- hexagonal AuYO2 (space group #194): HSE06@PBE computed band gap 3.41 eV
- tetragonal SnAg2La5 (space group #140): DFT-r2SCAN density of states within about 0.4 eV of the Fermi level 1.194 states/eV per atom
- wurtzite-stannite CZGeSe: PET-OMat-S (machine-learned potential) energy of formation -0.36 eV/atom
- Mg2Mn2S3Se (space group Cm), +1% uniaxial strain along [001]: DFT-r2SCAN volume 23.0 Å³/atom
- monoclinic NiCoHf2Si4 (space group #6), at the lattice parameters of Ti2CoNiSi4: optPBE-vdW density of states within about 0.2 eV of the Fermi level 0.308 states/eV per atom
- Sc3GaAl4N8 (space group Cm), +1% biaxial strain in the (010) plane: DFT-r2SCAN mean electron mass 0.35 m_e
- cubic CoCa8 (space group #225): DFT-HSE06 energy of formation 0.15 eV/atom
- LuScC3N6 (space group Cm): DFT-r2SCAN mean distance from the Lu site to its 7 nearest neighbours 2.362 Å
- Cd2Sn2S3Te (space group Cm), on the lattice of Pb2Sn2S3Te: DFT-PBEsol mean distance to the nearest neighbour 2.653 Å, mean distance from the Cd site to its 6 nearest neighbours 2.986 Å
- tetragonal ordered Cs0.5Rb0.5F2 (space group #141): DFT-PBEsol bulk modulus 22 GPa
- cubic Ru11Si5 (space group #221): HISS (remark: doubtful: the cell isn't fully relaxed) density of states within about 0.4 eV of the Fermi level 0.148 states/eV per atom, spin polarisation near the Fermi level 66.12 %, largest spin moment on one atom 1.490 μB
- rhombohedral Mn6Si (space group #166): DFT-HSE06 computed band gap 0.00 eV
- L12 Pt3Cr (space group #221), -1.5% biaxial strain parallel to (110): DFT-PBEsol orbital moment of the most magnetic element 0.129 μB, energy relative to the unstrained cell 9.338 meV/atom, mean in-plane stress, positive in tension -6.875 GPa
- monoclinic Nb5TaC3Te6 (space group #8), at the lattice parameters of TaNb5C3Se6: BEEF-vdW density of states within about 0.4 eV of the Fermi level 0.405 states/eV per atom
- monoclinic CdGePAs (space group #5): DFT-HSE06 computed band gap 1.11 eV
- C20H20F6O4PS12 (space group P-1): HSE06+D3(BJ) computed band gap 0.00 eV
- hexagonal Al3CuNiPdZr3 (space group #174): DFT-PBEsol energy of formation -0.64 eV/atom
- tetragonal Ga2Co4VMg (space group #123): OFR2 density of states within about 0.2 eV of the Fermi level 0.617 states/eV per atom, spin polarisation near the Fermi level 74.26 %, largest spin moment on one atom 0.384 μB
- kesterite Cu2CdGeSe4 (space group #82): N12-SX computed smallest direct gap 0.988 eV, median energy of the optical transitions 4.222 eV; vs experimental value: Cu2CdGeSe4 (tetragonal stannite, I-42m): band gap = 1.2 eV (single crystal, 300 K, optical absorption)
- cubic InNi2Cr (space group #221), at the lattice parameters of CrNi2Al: DFT-PBEsol net moment 0.60 μB/atom
- tetragonal ordered Sr0.8Ba0.2O (space group #87): DFT-PBEsol elastic constant C33 170.1 GPa, elastic constant C44 48.88 GPa, Poisson's ratio (Hill average) 0.251, longitudinal speed of sound in a polycrystal 5.487 km/s, transverse speed of sound in a polycrystal 3.165 km/s, elastic Debye temperature 401.6 K
- monoclinic ordered AlSb0.6As0.4 (space group #5): MACE-MPA-0+D3(BJ) (machine-learned potential) shear modulus (Hill average) 28.37 GPa, Young's modulus (Hill average) 74.67 GPa, Poisson's ratio (Hill average) 0.316, Vickers hardness (empirical estimate) 4.284 GPa, longitudinal speed of sound in a polycrystal 5.048 km/s, transverse speed of sound in a polycrystal 2.619 km/s
- orthorhombic In3Rh (space group #63): DFT-PBEsol volume 20.2 Å³/atom
- beta-acetonitrile (ethanenitrile), pressurized to 6 GPa: DD-PBE0 computed smallest direct gap 9.377 eV